formula, space group, theory, remark, ΔHf [eV per atom], experimental value
Hf3SnO8, Pmmm, WC, doubtful: it includes the strain energy of another functional's geometry, -3.0, -
ordered AlAs₀.₅Sb₀.₅, "P3m1, trigonal", DFT (r2SCAN), -, -0.4, -
SnWO₅, "Pmn2₁, orthorhombic", DFT (PBE), doubtful: it includes the strain energy of another functional's geometry, -1.8, -
GeTe, P63/mmc, optB88-vdW, -, -0.1, "GeTe (R3m): formation enthalpy = -0.2565 eV/atom (powder, 298 K)"
WP, Fm-3m, DFT (PBEsol), -, 0.3, -
Sc3TiN4, Pm-3m, DFT (r2SCAN), -, -2.1, -
ordered Cd₀.₅Mg₀.₅S₀.₇₅Te₀.₂₅, "Pmmm, orthorhombic", DFT (LDA), -, -0.9, -
ScInAlN3, Imm2, DFT (LDA), doubtful: it includes the strain energy of another functional's geometry, -1.4, -
TlGaSSe, "P3m1, trigonal", PBE+D3(BJ), -, -0.4, -
GeSiCSn, "Pmm2, orthorhombic", DFT (PBE), -, 0.4, -
ScGe2SbTe5, P3m1, DFT (LDA), -, -0.4, -
ordered Al₀.₂₅In₀.₅Ga₀.₂₅As₀.₅Sb₀.₅, "Pmm2, orthorhombic", PBEsol+D3(BJ), doubtful: it includes the strain energy of another functional's geometry, -0.1, -